{"compound": "LiGaO₂", "space_group": "P3m1", "method": "HSE06@PBE", "computed band gap [eV]": 2.35, "experimental value": "LiGaO2 (Pna21): optical gap 5.6 eV (at an unstated temperature, on a sample made by ion exchange)"}
{"compound": "GeSiO2S2", "space_group": "C2", "method": "SevenNet-l3i5 (machine-learned potential)", "volume [Å³ per atom]": 19.6}